Calculations on GeBi2Te4 in R-3m with DFT-LDA (remark: without LO-TO splitting) yield an ω_max(Γ) of 153 cm-1. Experiment gives it a highest zone-centre phonon of 159.8 cm⁻¹ (single crystal, 4 K, Raman scattering).
With HSE, we obtain for Hf3TaN3 in R3m a formation energy per atom of -1.31 eV/atom.